Computed values

Within GGA-PBEsol, Pb2SeTe in R-3m ((0001)-plane biaxial strain: +2%, cell clamped out of plane) (remark: without LO-TO splitting) is found to have a highest zone-center phonon of 116 cm⁻¹.
CdGa2O4 in R3m (+1.5% shear strain between [1-100] and [0001]) was studied in HSE06@PBE, where its calculated smallest direct gap equals 3.076 eV. In the lab, unstrained CdGa2O4 (Fd-3m) shows a band gap of 3.5 eV (powder, diffuse reflectance).
Within MACE-MPA-0 (machine-learned potential), YInO3 (yttrium indium oxide) in R32 (remark: without LO-TO splitting) is found to have a highest zone-center phonon of 556 cm⁻¹. Experimentally, YInO3 (P63cm) has a highest zone-centre phonon of 611 cm⁻¹ (powder, 295 K, Raman).
Within GGA-PBEsol, the lithium silver niobium oxide LiAgNb2O6 in R3 is found to have a calculated band gap of 2.5 eV.